## rutile GeO2 (P42/mnm)
PBEsol on HSE06 bands with spin–orbit coupling results
electron mobility averaged over all directions at 300 K: 402.2 cm²/Vs
in-plane (basal) electron mobility at 300 K: 351.2 cm²/Vs
mobility of electrons parallel to the c axis at T = 300 K: 504.1 cm²/Vs

## Ti2CGe (P6_3/mmc), cell parameters taken from Ti2CS
PBEsol results
remark: doubtful
density of states within about 0.2 eV of the Fermi energy: 0.595 states/eV per atom

## fcc Ca (Fm-3m)
LDA results
polycrystalline Poisson's ratio ν (Hill average): 0.322
polycrystalline longitudinal sound velocity: 4.087 km s⁻¹
vt (polycrystal): 2.095 km s⁻¹
Debye characteristic temperature from elastic data: 207.9 K
measured: Poisson's ratio = 0.31 (fcc, polycrystal), longitudinal speed of sound = 4.39 km/s, transverse speed of sound = 2210 m/s (fcc (A1), 348 K), Debye temperature = 230 K (fcc, low-temperature value)

## hcp Y
r2SCAN+rVV10 results
atomic volume: 33.1 Å³ per atom
measured: volume = 33.01 Å³/atom (diffraction)

## NbTaTiC3 (I4mm)
PET-OMat-S (machine-learned potential) results
incompressibility: 281 GPa

## hexagonal diamond Si (P63/mmc)
WC results
hole effective mass (harmonic mean over directions): 0.263 mₑ
measured: Si (diamond, Fd-3m): hole mass = 0.52 m_e (300 K)

## LiInO2 (I41/amd), +2% biaxial strain in the (001) plane
PBEsol results
strain component in the direction normal to (001): -2.779 %

## NbRe2 (I4/mmm)
PBE+SOC results
density of states within about 0.2 eV of the Fermi energy: 0.772 states/eV per atom
⟨vF⟩: 5.979 10⁵ m/s